First-principles data

When calcium zinc nitride (CaZn₂N₂) (space group P3̄m1) (single point on the r2SCAN geometry) is calculated with G0W0@r2SCAN, plus r2SCAN's shift by spin-orbit coupling, the computed band gap is 1.92 eV. When CaZn2N2 (P-3m1) is measured, the band gap is 1.98 eV (trigonal, isostructural to CaMg2N2, ceramic, 10 K, photoluminescence).
We ran revPBE on half-Heusler TiPtSn (space group F-43m) and found that its formation energy is -0.81 eV/atom.